Q: What does DFT-r2SCAN give for LiBO2 (Pca21)?
A: The lattice thermal conductivity along the a axis at 300 K from the Boltzmann transport equation with r2SCAN is 24.86 W/mK, the component of the lattice thermal conductivity tensor along b at 300 K (DFT-r2SCAN, BTE) is 26.18 W/mK, the c-axis lattice thermal conductivity at 300 K from the Boltzmann transport equation with r2SCAN is 27.63 W/mK, the Λ at κ_cum/κL = 0.5 (r2SCAN phonon BTE, 300 K) is 90.2 nm, the Tr(κL)/3 of the isotopically pure material at 300 K (BTE, r2SCAN functional) is 27.02 W/mK and the Γ_4ph/Γ_total of heat-carrying phonons at 300 K (r2SCAN, BTE) is 3.0 %.

Q: What does DFT-r2SCAN give for L10 PdMn (No. 123)?
A: The maximum atomic magnetic moment μ_max is 4.13 μB, the saturation magnetization is 0.00 T, the magnitude of the spin polarization at the Fermi level is 0.00 % and the ferromagnetic stabilization energy relative to the lowest competing magnetic order is -160 meV per magnetic atom.
Experimentally, PdMn (CuAuI type, P4/mmm) has an ordered moment of 4.4 μB (for Mn, 298 K, neutron diffraction).

Q: What does AMSET without the carriers' screening of phonons (r2SCAN's bands fitted to HSE06's, with spin-orbit coupling) give for cubic AlSb (temperature: 600, bands: hse06, carriers: electrons, doping: 19)?
A: The AMSET electron drift mobility at T = 600 K is 130 cm2/V·s, the AMSET electron mobility along the second-best axis at 600 K is 130 cm2/V·s, the ratio of POP to total scattering rate for electrons in the pristine crystal at T = 600 K is 63 %, the intrinsic electron–polar-phonon scattering rate at 600 K is 22.9 per ps, the AMSET-calculated mobility at 600 K for an electron concentration of 10¹⁹ cm⁻³ is 81 cm2/V·s and the electrical conductivity at an electron concentration of 10¹⁹ cm⁻³ and 600 K (AMSET) is 130 S/cm.

Task: estimate the r2SCAN+DMFT at 600 K with no U on the anions, paramagnetic, at long wavelengths result for WVO4 (No. 109).
Answer: zero-frequency electronic refractive index n(0) within DMFT 2.89

Task: estimate the DFT-HSE06 result for AlGaGeSiAs2 (No. 186).
Answer: minimum vertical separation between the two lowest conduction bands near the CBM (HSE06, up to 5 eV) 0.00 eV and limited conduction-band DOS effective mass from HSE06 2.17 mₑ

Task: estimate the Boltzmann transport in two models of scattering (r2SCAN's bands fitted to HSE06's, with spin-orbit coupling) result for hR24-WB3 (R-3m) (temperature: 600, bands: hse06, doping: 20).
Answer: two-signed Seebeck coefficient at 600 K 0.0 uV/K

Q: What does DFT-HSE06 give for Cu2S (No. 96)?
A: The atomic volume is 15 Å3/atom.
In the lab, it shows a volume of 15.02 Å³/atom (diffraction).

Task: estimate the r2SCAN+rVV10 result for Cu3PS4 (Pmn21).
Answer: atomic volume 17 Å3/atom
Experiment gives it a volume of 17.52 Å³/atom (diffraction).